Calculated properties

PBE0 run on cubic ZrMnF6 finished: calculated E_gap = 6.53 eV
PBEsol run on monoclinic ordered Cd0.5Hg0.5S [C2, No. 5], biaxial ε_∥ = -1.2%, (010) plane finished: calculated E_gap = 0.79 eV
HSE06 run on trigonal Nb2Ta3HfC3 [P3m1, No. 156] finished: calculated E_gap = 0.00 eV
HSE06 run on NiAs-type PtSn [P63/mmc], +1.5% biaxial strain in the (0001) plane, other dimensions held finished: calculated E_gap = 0.00 eV; vs experiment: unstrained PtSn (B8_1, P63/mmc): band gap = 0 eV (a metal, no gap)
HSE06 run on trigonal InZnCsF6 [P312, No. 149] finished: calculated E_gap = 6.74 eV
r2SCAN-L run on orthorhombic AgY2O2 [Fmmm, No. 69] finished: calculated E_gap = 0.00 eV
LDA run on cristobalite-type GeO2 [P4_12_12, No. 92], biaxial ε_∥ = -1.5%, (100) plane finished: calculated E_gap = 3.40 eV; vs experiment: unstrained GeO2 (rutile, P42/mnm): optical gap = 5.35 eV (direct-allowed transition)
HSE06 run on monoclinic PbSnGe3Si3 [Pm, No. 6], biaxial ε_∥ = +1%, (001) plane finished: calculated E_gap = 0.00 eV
PBEsol run on Ga3AlAs2N2 [P3m1] finished: calculated E_gap = 0.00 eV
HSE06 run on rhombohedral TiSc2CaO6 [R-3, No. 148], at the lattice parameters of CaSc2HfO6 finished: calculated E_gap = 5.10 eV
DD-PBE0 run on zincblende CdS, biaxial ε_∥ = +2%, (111) plane finished: calculated E_gap = 1.93 eV; vs experiment: unstrained CdS (F-43m): band gap = 2.5 eV
GW (G0W0@HSE06) run on α-cristobalite SiO2, under biaxial strain of +1% in the (001) plane, other dimensions fixed finished: calculated E_gap = 9.10 eV; vs experiment: unstrained SiO2 (quartz, P3121): band gap = 9.0 eV (approximate)
GW (G0W0@HSE06) run on cubic CaRbBr3 finished: calculated E_gap = 6.87 eV
PBEsol+DMFT run on RhGeO4 [Cmmm] finished: calculated E_gap = 0.00 eV
HSE06 run on rhombohedral ordered Ga0.4Al0.6As0.8Sb0.2 [R3m, No. 160] finished: calculated E_gap = 1.02 eV
PBEsol+DMFT run on orthorhombic SnMoTi2 [Cmcm, No. 63] finished: calculated E_gap = 0.00 eV
TPSSh run on monoclinic ordered Sc0.25In0.25Al0.5N [C2/m, No. 12], biaxial ε_∥ = +1%, (001) plane finished: calculated E_gap = 2.71 eV
TASK run on tetragonal CuScOS [P4/nmm, No. 129], at a pressure of 5 GPa finished: calculated E_gap = 2.37 eV
DD-r2SCANH run on wurtzite ZnSe [P6_3mc, No. 186] finished: calculated E_gap = 2.92 eV; vs experiment: band gap = 2.8 eV (wurtzite)
r2SCAN50 run on monoclinic InTlCs2O4 [P2/m, No. 10] finished: calculated E_gap = 5.38 eV
r2SCAN+rVV10 run on V2W [I4/mmm], on the lattice of Nb2W finished: calculated E_gap = 0.00 eV
HSE03+SOC run on monoclinic CdCu2GeSeTe3 [Cm, No. 8], biaxial ε_∥ = +1.5%, (001) plane finished: calculated E_gap = 0.33 eV
Hartree-Fock run on monoclinic AlYO3 [P2_1/m, No. 11] finished: calculated E_gap = 13.93 eV
HSE06 run on orthorhombic RuYO3 [Pnma, No. 62], under biaxial strain of +2.4% in the (010) plane, other dimensions fixed (remark: doubtful) finished: calculated E_gap = 1.51 eV; vs experiment: unstrained RuYO3 (Pnma): band gap = 0.07 eV (temperature dependence of resistivity)
WC run on tetragonal InRu2Y3 [P4/mmm, No. 123], biaxial ε_∥ = +2%, (110) plane finished: calculated E_gap = 0.00 eV
r2SCAN run on tetragonal Pd3ScMg2 [P4/mmm, No. 123], -1.5% axial strain in the [110] direction finished: calculated E_gap = 0.00 eV
HSE06 run on Ge3Si [P-4m2] finished: calculated E_gap = 0.97 eV
r2SCAN+SOC run on monoclinic ordered Zr0.25Ti0.75Si [Pm, No. 6] finished: calculated E_gap = 0.00 eV
PBEsol run on Ag2TaAsO6 [P-1] finished: calculated E_gap = 1.52 eV
HSE06 run on MnTe [Cmc21], +1.6% uniaxial strain along [100] finished: calculated E_gap = 3.00 eV; vs experiment: unstrained MnTe (NiAs type, P63/mmc): band gap = 1.3 eV
HSE06 run on orthorhombic AlGaScN3 [Imm2, No. 44], at a pressure of 5 GPa finished: calculated E_gap = 2.97 eV
HSEsol run on tetragonal NbSrNO2 [P4mm, No. 99], +1.5% shear deformation between [100] and [001] finished: calculated E_gap = 2.93 eV; vs experiment: unstrained NbSrNO2 (alloy, I4/mcm): band gap = 1.9 eV (optical absorption edge)